Experimentally, Ba3V2O8 (R-3m) has a band gap of 3.8 eV (powder, diffuse reflectance). According to HSE12s, Ba3V2O8 (space group R-3m) has a calculated bandgap energy of 5.74 eV.
At the TM level, Al3In2N4P (space group No. 119) shows a calculated bandgap energy of 0.00 eV.